C5H10F6N2O4Se2 (space group P21/c) by r2SCAN-L → calculated energy gap 3.89 eV
trigonal Bi2Ge2Te5, under biaxial strain of -2.4% in the (0001) plane, other dimensions fixed by r2SCAN+rVV10 → average distance from each atom to its closest neighbor 2.977 Å, shortest center-to-vertex distance in the Bi coordination polyhedron 3.020 Å, distance from bismuth to the furthest atom in its first coordination sphere 3.233 Å
tetragonal GaGePt6 (space group I-42m), (001) plane strained biaxially by +0.8% by r2SCAN → atomic volume 15.2 Å3/atom
monoclinic Au6InSn2 (space group C2/m) by BEEF-vdW (remark: doubtful: it includes the strain energy of another functional's geometry) → ΔEf -0.03 eV/atom
orthorhombic Ba2Sb2Sn (space group Immm) by MACE-MPA-0 (machine-learned potential) → minimum optical phonon frequency ω_min at the Γ point (imaginary modes negative) 45.40 cm^-1
tetragonal Al3NbRu2 (space group P4/mmm) by rMS-RPBEl → ΔEf -0.58 eV/atom
rhombohedral As3Ga7N2Sb2 (space group R3m), external pressure of 1 GPa by r2SCAN → calculated energy gap 0.00 eV
Hf3TiFe2 (space group Amm2), on the lattice of Hf3TiRu2 by rVV10 → mean density of states in a window of roughly ±0.2 eV centred on EF 1.232 states/eV per atom, spin polarization near the Fermi level -3.55 %, highest spin magnetic moment among all atomic sites 0.601 μ_B
MgSc3O (space group Cmmm) by PBEsol → ΔEf -1.29 eV/atom
Cd3Be3S2Se4 (space group P3m1) by HSE06 → density ρ 4.764 g/cm³, average distance from each atom to its closest neighbor 2.308 Å, cell length a 3.888 Å, lattice parameter c 19.82 Å, average Be-site bond length (4 nearest neighbors) 2.295 Å
cubic Co4SnU (space group F-43m) by PET-OMat-S (machine-learned potential) → atomic volume 14.1 Å3/atom
C10H2I2O2S2 (space group P21/c), at 3 GPa by rVV10 → atomic volume 13.9 Å3/atom; vs measured: C10H2I2O2S2 (P21/c) at ambient pressure: volume 16.37 Å³/atom (93 K, diffraction)
tetragonal N2NiOSr3 (space group P4/mmm), (001) plane strained biaxially by +0.75% by HSE06 → highest spin magnetic moment among all atomic sites 1.217 μ_B
hexagonal AsAuP2Ti4 (space group P-6m2) by r2SCAN → ΔEf -1.00 eV/atom
triclinic Ag2B2S3Se (space group P1), P1 atomic arrangement with 40% mixed pairs by PET-OMat-S+D3(BJ) (machine-learned potential) → ΔEf -0.27 eV/atom
Hf3Te2 (space group I4/mmm), +2.25% uniaxial strain along [100], other dimensions held by vdW-DF2 → mean density of states in a window of roughly ±0.2 eV centred on EF 0.687 states/eV per atom, ΔE vs. the undeformed cell 4.558 meV per atom, axial stress under uniaxial loading (tensile positive) 2.369 GPa
hexagonal InN2Sc (space group P-6m2) by HSE12s (remark: doubtful: it includes the strain energy of another functional's geometry) → energy difference ΔE with respect to the P-3m1 arrangement having 50% dissimilar-atom pairs 20.41 meV per atom
W3Si2 (space group P4/mbm), +2% biaxial strain in the (001) plane, other dimensions held by HSE06 → mean density of states in a window of roughly ±0.2 eV centred on EF 0.377 states/eV per atom, ΔE vs. the undeformed cell 20.78 meV per atom, mean in-plane normal stress in the tension-positive convention 11.24 GPa
cubic F6KRe (space group Fm-3m), +3% strain applied along the [110] axis by r2SCAN → atomic volume 23.0 Å3/atom
TaVAl6 (space group Cmmm) by PET-OMat-S (machine-learned potential) → atomic volume 15.4 Å3/atom
orthorhombic AsSc4Se3 (space group Cmmm) by PBEsol → calculated energy gap 0.00 eV
hexagonal AgAlTi (space group P63/mmc) by LDA → minimum optical phonon frequency ω_min at the Γ point (imaginary modes negative) 78.47 cm^-1
monoclinic CsSe2Ti (space group C2/c), under biaxial strain of -3% in the (100) plane, other dimensions fixed by r2SCAN → net spin moment 0.25 Bohr magnetons per atom
tetragonal CoCu4Ni5 (space group P4/mmm) by PBEsol → cell length a 2.470 Å, lattice parameter c 17.57 Å, density ρ 9.402 g/cm³, average distance from each atom to its closest neighbor 2.456 Å
orthorhombic Al2InPb2PtSr3 (space group Amm2) by r2SCAN → calculated energy gap 0.00 eV
triclinic C4H4Cl2 (space group P-1) by PBEsol+D3 → average electron effective mass 1.49 mₑ
Li6PO5I (space group F-43m), +1% biaxial strain in the (001) plane by MS0 (remark: doubtful) → direction-averaged hole mass mh (harmonic mean) 3.223 mₑ
tetragonal Ba2Bi5Sn (space group I4mm) by PBEsol → mean density of states in a window of roughly ±0.2 eV centred on EF 0.461 states/eV per atom, G_Hill 17.70 GPa, Hill Young's modulus EH 45.79 GPa, C11 69.34 GPa, C12 25.04 GPa, C13 26.66 GPa
FeCoB2 (space group Amm2) by PET-OMat-S (machine-learned potential) → G_Hill 143.9 GPa, Hill Young's modulus EH 368.5 GPa, Poisson's ratio (Hill) 0.280, speed of sound (longitudinal, polycrystalline) 8.089 km/s, vt (polycrystal) 4.469 km/s, Debye temperature ΘD from the average sound velocity 745.7 K
SnSSe (space group P63mc), +3% biaxial strain in the (0001) plane, other dimensions held by r2SCAN+D3(BJ) → calculated energy gap 1.02 eV; vs measured: SnSSe (alloy, P-3m1): band gap 1.59 eV (nanostructure, diffuse reflectance)
tetragonal H4K2Ni (space group I4/mmm) by r2SCAN → ΔEf -0.26 eV/atom
BaRuAs (space group P4/nmm) by optB88-vdW+U → mean density of states in a window of roughly ±0.2 eV centred on EF 0.763 states/eV per atom